According to PET-MAD-S 1.6 (machine-learned potential), tetragonal Mg4LaIr2 (space group P42/mnm) has a V/N of 20.3 Å^3/atom.

According to r2SCAN, Ru3Co3Rh2 (space group Pmm2) has a V/N of 12.7 Å^3/atom.

According to GFN1-xTB (tight binding), monoclinic GaAl3InBP6 (space group Cm) has a V/N of 20.7 Å^3/atom.

According to r2SCAN+D3(BJ)-ATM+SOC, orthorhombic TaRh2 (space group Cmcm) has a V/N of 14.9 Å^3/atom.

According to PBEsol, HfZrZn2Ga4 (space group I4/mmm) has a V/N of 16.1 Å^3/atom.

According to PBEsol, cubic TaV2Ru (space group F-43m) has a V/N of 14.1 Å^3/atom.

According to MACE-MPA-0+D3(BJ) (machine-learned potential), Zr4N4BrClI2 (space group Fmm2) has a V/N of 22.6 Å^3/atom.

At the PBEsol level, tetragonal Rb2FeH4 (space group I4/mmm) shows a V/N of 20.3 Å^3/atom.

At the PBEsol level, tetragonal Sc5Ag4In (space group P4/mmm) shows a V/N of 19.8 Å^3/atom.

At the HSE06 level, cubic MgPo (space group F-43m) shows a V/N of 36.8 Å^3/atom.

In experiments on Zr3Sn (Pm-3n), the volume is 22.31 Å³/atom (diffraction). At the PET-OMAD-S (machine-learned potential) level, orthorhombic Zr3Sn (space group Pmmn) shows a V/N of 21.6 Å^3/atom.

According to PBEsol, La2Pt2Si3Ge (space group Amm2) has a V/N of 19.5 Å^3/atom.

At the MACE-MPA-0 (machine-learned potential) level, monoclinic Ca2PdRh3Ge2P2 (space group C2) shows a V/N of 17.3 Å^3/atom.

According to MACE-MPA-0 (machine-learned potential), ThCuAsO (space group P4/nmm) has a V/N of 16.6 Å^3/atom.

According to r2SCAN+D3(BJ), monoclinic InGaAlTe3 (space group Cm) has a V/N of 32.5 Å^3/atom.

At the r2SCAN level, Ir2AuZn3 (space group P4/mmm) shows a V/N of 14.2 Å^3/atom.